Computed values

- (001) Li2PtF6 surface (space group P42/mnm, No. 136), film 9.2 angstroms in thickness: rSCAN calculated direct gap E_g,dir 2.928 eV
- tetradymite Bi2Te2S: HSE06 calculated direct gap E_g,dir 0.725 eV; vs observed: band gap 0.22 eV (polycrystal, from the Seebeck coefficient against temperature)
- Al6SbAs5 (space group P31m): HSE06@PBE calculated direct gap E_g,dir 2.049 eV
- 6H-CdI2 (space group P3m1), sheet, 3 layers: HSE06 calculated direct gap E_g,dir 3.457 eV; vs observed: CdI2 (P63mc): smallest direct gap 3.8 eV (at an unstated temperature, by optical reflectivity, on a single crystal)
- (0001) corundum-type In2O3 surface, film 4.9 angstroms in thickness: rVV10 calculated direct gap E_g,dir 1.050 eV; vs observed: bulk In2O3 (bixbyite, Ia-3): optical gap 3.71 eV
- Sn4Se5S3 (space group Cm): HSE06@PBE calculated direct gap E_g,dir 1.431 eV
- ZnPS3 (space group C2/m, No. 12), 2D slab, 2 layers thick: PBEsol+D3(BJ) calculated direct gap E_g,dir 2.366 eV
- (11-20) CaBe2As2 surface (space group P-3m1, No. 164), film 9.5 angstroms in thickness: optB86b-vdW calculated direct gap E_g,dir 1.389 eV
- (100) ZrSe2 surface (space group P21/c, No. 14), film 12.8 angstroms in thickness: LDA calculated direct gap E_g,dir 0.291 eV; vs observed: bulk ZrSe2 (P-3m1): smallest direct gap 1.61 eV
- (110) CsKO surface (space group F-43m, No. 216), film 11.7 angstroms in thickness: HSE06@PBE calculated direct gap E_g,dir 2.327 eV
- ordered Hf0.8Ti0.2Se2 (space group C2/m, No. 12), 2D slab, 2 layers thick: LDA (remark: doubtful: the gap is so narrow that the bands may be crossed or inverted) calculated direct gap E_g,dir 0.095 eV
- rock-salt PbTe (space group Fm-3m), (001) surface, 9.7 Å film: HSE06 calculated direct gap E_g,dir 1.200 eV; vs observed: bulk PbTe (rocksalt, Fm-3m): smallest direct gap 0.32 eV (300 K)
- Sb2S3 (space group R-3m, No. 166), 2D slab, 1L: optB88-vdW calculated direct gap E_g,dir 1.146 eV; vs observed: bulk Sb2S3 (Pnma): smallest direct gap 1.72 eV (single crystal, direct, optical absorption)
- SbOBr (space group P4/nmm, No. 129), 2D slab, 2 layers thick: PBE+D3(BJ) calculated direct gap E_g,dir 2.266 eV
- (11-20) Al2CO surface (space group P-6m2, No. 187), film 5.1 angstroms in thickness: HSE06@PBE calculated direct gap E_g,dir 3.464 eV
- (010) ordered Ge0.5Sn0.5O2 surface (space group Cmmm, No. 65), film 9.8 angstroms in thickness: PBEsol calculated direct gap E_g,dir 0.975 eV
- (11-20) LaYO3 surface (space group P-3m1, No. 164), film 3.8 angstroms in thickness: HSE06@PBE calculated direct gap E_g,dir 4.365 eV
- SrMg2N2 (space group P-3m1): LDA calculated direct gap E_g,dir 1.694 eV
- (11-20) ordered HgSe0.5Te0.5 surface (space group P3m1, No. 156), film 6.6 angstroms in thickness: HSEsol calculated direct gap E_g,dir 1.782 eV
- (100) Zn3S2Se surface (space group Imm2, No. 44), film 7.6 angstroms in thickness: PBEsol calculated direct gap E_g,dir 2.784 eV
- ordered Sc0.8Al0.2N (space group C2/m, No. 12): PBEsol (remark: doubtful: the gap is so narrow that the bands may be crossed or inverted) calculated direct gap E_g,dir 1.229 eV
- GaAlAs2 (space group R3m): HSE06 calculated direct gap E_g,dir 1.901 eV
- (110) chalcopyrite LiGaSe2 surface, film 6.2 angstroms in thickness: PBEsol calculated direct gap E_g,dir 2.344 eV; vs observed: bulk LiGaSe2 (I-42d): band gap 3.3 eV (powder, diffuse reflectance)
- GaSe (space group P-6m2, No. 187), 2D slab, 4 layers thick: LDA calculated direct gap E_g,dir 0.931 eV; vs observed: bulk GaSe (ε, P-6m2): smallest direct gap 2.03 eV (single crystal, 300 K, from excitonic lineshape fit to absorption edge, E perpendicular to c, optical absorption)